Simulation summary

Crystal	Symmetry	Case	Functional	Remark	Volume [Å³/atom]	expt.
W2AlC	P63/mmc	(10-10) plane strained biaxially by -0.75%	HSE12s	-	12.9	-
scandium(III) fluoride	P-3m1	-	PBEsol	-	11.9	ScF3 (Pm-3m): volume = 16.15 Å³/atom (300 K, diffraction)
wolframite-type gallium orthotantalate	-	+0.5% strain applied along the [100] axis	r2SCAN	-	10.6	-
CdHg3Te4	R3m	-	HISS	-	34.6	-
Sr3Al2As4	C2/m	-	PET-OMAD-S (machine-learned potential)	-	25.8	-
Ga2SeS	P3m1	-	HSE06+D3(BJ)	-	22.2	-
GaAl3As4	Amm2	-	vdW-DF3-opt1	-	23.0	-
In4GaAl3As8	P-4m2	-	r2SCAN	-	25.5	-
AgZr3	I4/mmm	-	PET-MAD-S 1.6 (machine-learned potential)	-	21.2	AgZr3 (P4/mmm): volume = 20.78 Å³/atom (diffraction)
rhombohedral BaBiO3	R-3	-	M06-SX	-	16.6	volume = 16.52 Å³/atom (diffraction)
Rb2PdSeS	C2/m	-	AM05	-	27.8	-
Sr2NiCuSb2	P-6m2	(0001) plane strained biaxially by +1.2%	HSE06	-	26.3	-
Ba2GeSiN4	I-4	-	r2SCAN	-	15.1	-
Mg3Co2Ga	P4/mmm	-	PBEsol	-	14.9	-
NaLuO2	P63/mmc	external pressure of 2 GPa	N12	-	12.9	-
VWAgPt	Pmmm	-	PBEsol	-	14.8	-
10H-carborundum	P3m1	external pressure of 16 GPa	OFR2	-	9.8	SiC (P3m1) at ambient pressure: volume = 10.34 Å³/atom (diffraction)
ZrCu2Ge2	I4/mmm	-	OFR2	-	15.2	-
Mg3ZnTe4	R-3m	-	r2SCAN	-	25.7	-
NbCoMo4	Cmm2	(001) plane strained biaxially by +1.6%	PET-MAD-S 1.6 (machine-learned potential)	-	15.4	-
HfSnSe	P4/nmm	-	PBEsol	-	21.0	-
Y4N2Br3Cl3	Cm	-	MS1	-	26.3	-
boron monoselenide	P-3m1	-	MACE-MPA-0+D3(BJ) (machine-learned potential)	doubtful: it relaxed to a cell whose proportions differ from the given one's by over 8%	18.2	-
InAl3As2P2	P3m1	-	PBEsol	-	22.8	-
In2AlGa3As4P2	Cm	-	GFN1-xTB (tight binding)	-	23.7	-
ZnAlSbS	R3m	-	PBEsol	-	24.2	-
alpha-tungsten(VI) chloride	-	external pressure of 4 GPa	LDA	-	19.8	WCl6 (R-3) at ambient pressure: volume = 25.50 Å³/atom (diffraction)
Be3HgTe4	P-43m	(110) plane strained biaxially by +1.5%	LDA	-	24.7	-
chalcopyrite zinc silicon diphosphide	-	-	PBEsol	-	18.7	-
ScGaAlN3	P3m1	-1% strain applied along the [1-100] axis	OFR2	-	9.6	-
BiSbTe3	P2/m	external pressure of 1 GPa	HSE06+D3(BJ)	-	30.7	-
Co6Zn3Si2Ge	Cmmm	+1% biaxial strain in the (001) plane	SevenNet-0 (machine-learned potential)	-	11.6	-